r²SCAN predicts that MgWSiO<sub>6</sub> (P312, trigonal) has a volume of 9 Å³ per atom. r2SCANh predicts that BaCa<sub>7</sub>Ta<sub>16</sub>O<sub>48</sub> (Cm, monoclinic) (spin-unpolarized) has a volume of 13 Å³ per atom. r²SCAN predicts that Hf<sub>2</sub>BeGe<sub>3</sub>Se (P4/nmm, tetragonal) has a volume of 17 Å³ per atom. r2SCAN+rVV10 predicts that CaZnC<sub>4</sub> (P6/mmm, hexagonal) has a volume of 14 Å³ per atom. r²SCAN gives orthorhombic platinum silicide (Pnma, orthorhombic) a volume of 15 Å³ per atom. As measured, it has a volume of 14.79 Å³/atom (diffraction). r²SCAN predicts that K<sub>3</sub>CuSnSi<sub>3</sub> (Pmn2<sub>1</sub>, orthorhombic) has a volume of 30 Å³ per atom. r2SCAN+rVV10 gives AgBi15O8F32 (P1) a volume of 14 Å³ per atom. r2SCAN+rVV10 gives Pb<sub>6</sub>Nb<sub>5</sub>Se<sub>16</sub> (Cm, monoclinic) (spin-unpolarized) a volume of 25 Å³ per atom. r2SCANh gives YBi<sub>22</sub>CuAl<sub>8</sub>O<sub>48</sub> (Pm, monoclinic) a volume of 15 Å³ per atom. r2SCAN+rVV10 gives Th<sub>2</sub>CSe (R-3m, rhombohedral) a volume of 23 Å³ per atom. r²SCAN predicts that Nd15Bi2O4(AsO4)15 (P1) has a volume of 13 Å³ per atom. r²SCAN predicts that Ta<sub>9</sub>W<sub>18</sub>C<sub>18</sub>N<sub>9</sub>H (Amm2, orthorhombic) (spin-unpolarized) has a volume of 10 Å³ per atom.